Computed values

monoclinic disilicon hexabromide in #12 was studied in HSE06, where its calculated direct band gap equals 5.17 eV.

Within HSEsol, triclinic Cu2Si2S5 in #1 is found to have a net spin moment of 0.00 μ_B/atom.

Within r²SCAN, orthorhombic K3SbO4 in #31 is found to have a ΔHf of -1.71 eV atom⁻¹.

Within r2SCAN+rVV10, rhombohedral Tl2Ba2Se3 in #166 is found to have a net spin moment of 0.00 μ_B/atom.

Within r²SCAN, tetragonal Ba2CuO2F2 in #139 is found to have a largest atom-resolved magnetic moment of 0.45 μ_B, a net magnetization of 0.00 T, a modulus of the electron spin polarization P(EF) of 0.0 % and an energy of the lowest non-ferromagnetic order relative to the ferromagnetic state of -25 meV per magnetic atom.

orthorhombic Li8Fe3N6 in #72 was studied in r²SCAN, where its ΔHf equals -0.51 eV atom⁻¹.

Within HSE06, orthorhombic PbHfS3 in #62 is found to have a calculated direct band gap of 2.03 eV.

NaPb3 in Pm-3m was studied in r²SCAN, where its electronic DOS at the Fermi energy normalised by its fuller-side mean equals 1.29 and its average density of states on the fuller side equals 0.48 per eV per atom.

NaY(CO3)2 in Pmc21 was studied in r²SCAN, where its net spin moment equals 0.00 μ_B/atom.

FeO in C2/c was studied in r2SCAN+U, where its largest atom-resolved magnetic moment equals 3.39 μ_B, its net magnetization equals 0.00 T and its energy of the lowest non-ferromagnetic order relative to the ferromagnetic state equals -54 meV per magnetic atom. In experiments on FeO (Fm-3m), the ordered moment is 4.03 μB (for Fe, for the composition Fe₀.₉₉O, at 8 K, by neutron diffraction, on a powder).

Within HSE06, YNiO3 in P21/c is found to have a calculated electronic band gap of 1.74 eV.

tetragonal Li2AuF5 in #140 was studied in r²SCAN, where its ΔHf equals -2.15 eV atom⁻¹.

tetragonal Fe5Co2Ga in #123 was studied in r²SCAN, where its ΔHf equals -0.10 eV atom⁻¹.

Gd3BiO4I4 in Amm2 was studied in r2SCAN+rVV10 (remark: the magnetic order is undecided), where its largest atom-resolved magnetic moment equals 6.86 μ_B, its net magnetization equals 0.00 T and its energy of the lowest non-ferromagnetic order relative to the ferromagnetic state equals -3 meV per magnetic atom.

Within r²SCAN, triclinic CsPbO(CO3) in #1 is found to have a theoretical density of 5.55 g/cm³ and a cohesive energy of 4.71 eV atom⁻¹.

Within r²SCAN, trigonal ordered Na1.5Li0.5Bi in #150 is found to have a net spin moment of 0.00 μ_B/atom.

orthorhombic CaSnF6 in #63 was studied in r²SCAN, where its theoretical density equals 2.76 g/cm³, its energy relative to competing phases equals 40 meV per atom and its cohesive energy equals 4.61 eV atom⁻¹.

Within r²SCAN, tetragonal Zn2AlF7 in #139 is found to have a theoretical density of 2.30 g/cm³ and a cohesive energy of 4.24 eV atom⁻¹.

Within r²SCAN, orthorhombic NbNiIr in #40 is found to have a theoretical density of 13.29 g/cm³, a cohesive energy of 6.44 eV atom⁻¹ and a DOS at the Fermi level of 0.683 per eV per atom.

caesium silver indium chloride double perovskite in #225 was studied in an optimally tuned hybrid (PBE-based, with a spin-orbit correction), where its calculated lowest direct band gap minus fundamental band gap from the optimally tuned hybrid equals 0.00 eV.

Within PBE, orthorhombic AgTaS3 in #63 is found to have a theoretical density of 6.77 g/cm³, an energy relative to competing phases of 31 meV per atom, a cohesive energy of 4.65 eV atom⁻¹ and a DOS at the Fermi level of 0.025 per eV per atom. In experiments on AgTaS3 (phase not stated), the density is 6.82 g/cm³ (orthorhombic, layered).

Within PBE, tetragonal KMnCrF6 in #129 is found to have a V/N of 14.9 A^3/atom.

monoclinic CuHg2InSe4 in #8 was studied in r2SCAN+rVV10, where its theoretical density equals 7.03 g/cm³, its energy relative to competing phases equals 31 meV per atom and its cohesive energy equals 2.75 eV atom⁻¹.

Within PBE, RbTaF6 in Cmcm is found to have a ΔHf of -3.27 eV atom⁻¹.